HSE06 predicts that Cu4Mg2O21V6 (#1) has a largest absolute integrated magnetization in any Cu atomic sphere of 0.76 μB.
HSE06 predicts that CoLiO4Pa (#74) has a largest absolute integrated magnetization in any Co atomic sphere of 2.62 μB.
HSE06 gives CoO5Rb6Zn (#8) a largest absolute integrated magnetization in any Co atomic sphere of 2.41 μB and a largest absolute integrated magnetization in any O atomic sphere of 0.17 μB.
HSE06 predicts that FeKO3Rb (#2) has a largest absolute integrated magnetization in any Fe atomic sphere of 3.12 μB and a largest absolute integrated magnetization in any O atomic sphere of 0.19 μB.
HSE06 gives Ca3FeLiO6 (#167) a largest absolute integrated magnetization in any Fe atomic sphere of 2.70 μB.
HSE06 gives F2O4V3 (#1) a largest absolute integrated magnetization in any V atomic sphere of 1.53 μB.
HSE06 predicts that Cu3O8P2 (#14) has a largest absolute integrated magnetization in any Cu atomic sphere of 0.79 μB. Experiment gives Cu3O8P2 (P-1) an ordered moment of 0.68 μB (for Cu).
HSE06 gives Mn3Fe2W(PO4)6 (P1) a largest absolute integrated magnetization in any Mn atomic sphere of 4.18 μB and a largest absolute integrated magnetization in any Fe atomic sphere of 4.12 μB.
HSE06 predicts that CoF6GaLi (#102) has a largest absolute integrated magnetization in any Co atomic sphere of 2.66 μB.
HSE06 gives Ag2FeSbO6 (P21/c) a largest absolute integrated magnetization in any Fe atomic sphere of 4.05 μB, a largest absolute integrated magnetization in any Ag atomic sphere of 0.47 μB and a largest absolute integrated magnetization in any O atomic sphere of 0.32 μB.
HSE06 predicts that LiZnF4 (P21/c) has a largest absolute integrated magnetization in any Zn atomic sphere of 0.31 μB and a largest absolute integrated magnetization in any F atomic sphere of 0.21 μB.
HSE06 predicts that Bi2Fe2Al2O9 (Pbam) has a largest absolute integrated magnetization in any Fe atomic sphere of 4.01 μB.
HSE06 predicts that WO2 (P42/mnm) has a largest absolute integrated magnetization in any W atomic sphere of 0.98 μB.
HSE06 gives Co2O8SrV2 (#110) a largest absolute integrated magnetization in any Co atomic sphere of 2.60 μB.
HSE06 gives Cl8Fe2Pt (#12) a largest absolute integrated magnetization in any Fe atomic sphere of 3.88 μB and a largest absolute integrated magnetization in any Cl atomic sphere of 0.18 μB.
HSE06 predicts that CdCl8In2U (#10) has a largest absolute integrated magnetization in any U atomic sphere of 1.87 μB.
HSE06 gives CLiMnO7S (#4) a largest absolute integrated magnetization in any Mn atomic sphere of 3.47 μB.
HSE06 predicts that BaCrO6SnSr (#216) has a largest absolute integrated magnetization in any Cr atomic sphere of 1.70 μB.
HSE06 predicts that CuNa2O6Pd2 (#12) has a largest absolute integrated magnetization in any Cu atomic sphere of 0.76 μB.
HSE06 gives Na2Ni2TiS4 (C2/m) a largest absolute integrated magnetization in any Ni atomic sphere of 1.19 μB, a largest absolute integrated magnetization in any Ti atomic sphere of 0.63 μB and a largest absolute integrated magnetization in any S atomic sphere of 0.12 μB.
HSE06 predicts that F8Hg3Na (#221) has a largest absolute integrated magnetization in any Hg atomic sphere of 0.10 μB.
HSE06 predicts that NbO9Sr3V2 (#3) has a largest absolute integrated magnetization in any V atomic sphere of 1.37 μB.
HSE06 predicts that F6NiV (#2) has a largest absolute integrated magnetization in any Ni atomic sphere of 1.76 μB and a largest absolute integrated magnetization in any V atomic sphere of 0.79 μB.
HSE06 predicts that HKMnO10P3 (#15) has a largest absolute integrated magnetization in any Mn atomic sphere of 3.35 μB.